Computed values

Calculations on orthorhombic Cd1 Cs1 F2 I1 (Pmmm) (-1% isotropic strain within the (001) plane) with GGA-PBEsol yield a calculated band gap of 2.05 eV.

Calculations on InAlPAs (R3m) with HSE06@PBE yield a calculated band gap of 1.51 eV.

Calculations on W2MoSi6 (C222) (at 16 GPa) with HSE yield a calculated band gap of 0.33 eV.

With r²SCAN, we obtain for AgCuPdSn (R3m) (at 6 GPa) a calculated band gap of 0.00 eV.

Calculations on cubic RbCdF3 (Pm-3m) (on the lattice of CsCdF3) with GGA-PBEsol yield a calculated band gap of 2.99 eV.

Calculations on yttrium monochloride (YCl) (F-43m) with rev-vdW-DF2 yield a calculated band gap of 0.00 eV.

With HSE, we obtain for HfGe<sub>3</sub>O<sub>8</sub> (Amm2) a calculated band gap of 3.52 eV.

Calculations on HfZrMo2O8 (C222) with HSEsol yield a calculated band gap of 0.00 eV.

With TPSS, we obtain for MnFePtNi (Pmmm) (-1.5% uniaxial strain along [100]) a calculated band gap of 0.00 eV.

With GW (G0W0 from PBE), we obtain for ordered Mg<sub>0.75</sub>Zn<sub>0.25</sub>O (Pm-3m) (uniaxial strain ε = +2.4% along [111]) a calculated band gap of 4.32 eV.

Calculations on the scandium indium nitride Sc<sub>2</sub>InN<sub>3</sub> (P-3m1) with HSEsol yield a calculated band gap of 2.08 eV.

With MS2, we obtain for B2NAs (P-6m2) (on the lattice of B2NP) a calculated band gap of 0.00 eV.

With GGA-PBE, we obtain for 19H-carborundum ((10-10) biaxial strain, ε<sub>∥</sub> = +2%, ε<sub>⊥</sub> = 0) a calculated band gap of 1.76 eV. When unstrained SiC (3C) is measured, the band gap is 2.3 eV (indirect; same value listed for 0 K and room temperature).

With GGA-PBE, we obtain for the magnesium sulfide MgS<sub>2</sub> (C2/m) a calculated band gap of 1.00 eV.

With r2SCAN+rVV10+SOC, we obtain for tetragonal BaTiO3 (P4mm) a calculated band gap of 2.23 eV. Measurements on BaTiO3 (P4mm) find a band gap of 3.3 eV (tetragonal).

Calculations on HfZrO4 (Pmmn) with GW (G0W0 from PBE) yield a calculated band gap of 5.85 eV.

Calculations on the scandium indium gallium oxide ScInGa<sub>2</sub>O<sub>6</sub> (P-3m1) with HSE yield a calculated band gap of 3.81 eV.

Calculations on diamond (carbon) (+2% biaxial strain parallel to (110)) with GGA-PBEsol yield a calculated band gap of 3.76 eV. Experimentally, unstrained C (diamond, Fd-3m) has a band gap of 5.5 eV.

With GGA-PBEsol, we obtain for ordered Cd<sub>0.5</sub>Zn<sub>0.5</sub>Te (P3m1) (uniaxial strain ε = +0.75% along [11-20]) a calculated band gap of 0.72 eV.

With GGA-PBEsol, we obtain for ZrTiO4 (Pmma) (-4.5% biaxial strain in the (001) plane) a calculated band gap of 2.49 eV. When unstrained ZrTiO4 (alloy, Pbcn) is measured, the band gap is 3.65 eV (diffuse reflectance at room temperature).

Calculations on GeSi2N4 (R3m) (+3.6% biaxial strain in the (11-20) plane) with HSE06@PBE yield a calculated band gap of 3.44 eV.

Calculations on ordered W<sub>0.5</sub>Mo<sub>0.5</sub>S<sub>2</sub> (P-6m2) (uniaxial strain ε = +2% along [11-20]) with GW (G0W0 from PBE) yield a calculated band gap of 1.23 eV. Experiment gives unstrained W0.5Mo0.5S2 (alloy, P63/mmc) a band gap of 1.4 eV (photoluminescence at ambient conditions).

With PBE0@PBE, we obtain for yttrium(III) oxide (Y<sub>2</sub>O<sub>3</sub>) (R-3c) ((11-20) biaxial strain, ε<sub>∥</sub> = -2.4%, ε<sub>⊥</sub> = 0) a calculated band gap of 6.90 eV. When unstrained Y2O3 (Ia-3) is measured, the band gap is 5.6 eV (approximate).

With GGA-PBE, we obtain for ordered Hf<sub>0.4</sub>Ti<sub>0.6</sub>N (I4/mmm) (uniaxial strain ε = +3.6% along [001]) a calculated band gap of 0.00 eV.